Calculated properties

Calculations on NaLuS2 in R-3m with vdW-DF3-opt2 yield a volume of 21.3 Å³/atom. Measurements on it find a volume of 21.49 Å³/atom (293 K, diffraction). With LAK, we obtain for chalcopyrite LiGaTe2 a volume of 31.8 Å³/atom.